First-principles data

## Cd₄HgSSe₄ (R3m, rhombohedral), +1.6% biaxial strain parallel to (0001), zero out-of-plane strain
DD-r2SCANH results
theoretical band gap Eg: 1.08 eV

## Ba₂TiS₂Se₂ (I4/mmm, tetragonal)
GGA-PBEsol results
theoretical band gap Eg: 0.00 eV

## BaSrPt₂Ni₂ (Imm2, orthorhombic)
HISS+SOC results
theoretical band gap Eg: 0.00 eV

## HfMo (Cmme, orthorhombic)
rSCAN results
theoretical band gap Eg: 0.00 eV

## CuAu-ordered CuAlSe2 (P-4m2)
rMS-RPBEl results
theoretical band gap Eg: 0.97 eV
experiment: CuAlSe2 (chalcopyrite, I-42d): band gap 2.65 eV (110 K)

## NaTe (Pbam, orthorhombic)
HISS+SOC results
theoretical band gap Eg: 1.00 eV

## SrCaAuZn (Amm2, orthorhombic)
HSE12 results
theoretical band gap Eg: 0.00 eV

## Li₂SnF₆ (P-31m, trigonal)
HSE results
theoretical band gap Eg: 7.82 eV

## SrMgSn₂Al (I-4m2, tetragonal)
HSE results
theoretical band gap Eg: 0.00 eV

## CaSnO3 (R3c)
PBEsol0 results
theoretical band gap Eg: 4.94 eV
experiment: CaSnO3 (Pnma): band gap 4.6 eV (powder, diffuse reflectance)

## Ti2Mo2SSe7 (P3m1)
rMS-RPBEl results
theoretical band gap Eg: 0.00 eV

## monoclinic Ga2S3 (Cc), at 8 GPa
HSE results
theoretical band gap Eg: 3.19 eV
experiment: Ga2S3 (monoclinic, Cc) at ambient pressure: band gap 3.05 eV (single crystal, 300 K, thermoreflectance)

## In₄AlGaP₂As₄ (Cm, monoclinic), ε_biax = +1.5% in the (001) plane
HSE results
theoretical band gap Eg: 0.73 eV

## BaCu₂SiSe₂Te₂ (C2, monoclinic)
rev-vdW-DF2 results
theoretical band gap Eg: 0.94 eV

## AgAlO₂ (P6₃/mmc, hexagonal), +3.38% shear deformation between [11-20] and [0001]
GGA-PBEsol results
theoretical band gap Eg: 1.52 eV
experiment: unstrained AgAlO2 (Pna21): band gap 2.83 eV

## SnPtO4 (Cmmm)
GGA-PBEsol results
theoretical band gap Eg: 0.00 eV

## CaO2 (Immm), -0.75% biaxial strain in the (100) plane
DSH results
theoretical band gap Eg: 6.37 eV

## Sn₃Pb₂Si₃ (P3m1, trigonal), in the Sn₃Ge₂Si₃ lattice
HSE results
theoretical band gap Eg: 0.00 eV

## cubic CaFeO₃
GGA-PBEsol results
theoretical band gap Eg: 0.00 eV

## PbHfO₃ (R3c, rhombohedral)
mBJ results
theoretical band gap Eg: 4.03 eV
experiment: PbHfO3 (perovskite, Pbam): band gap 3.4 eV (optical measurement)

## Mg2TaN3 (Cmc21)
M08-SO results
theoretical band gap Eg: 6.77 eV

## HgZn₂S₂Se (Cm, monoclinic)
HSE results
theoretical band gap Eg: 1.02 eV

## BeCu2GeTe3Se (P1)
HSE results
theoretical band gap Eg: 0.87 eV

## FrNaSe (P4/nmm, tetragonal)
r2SCAN+D4 results
theoretical band gap Eg: 2.24 eV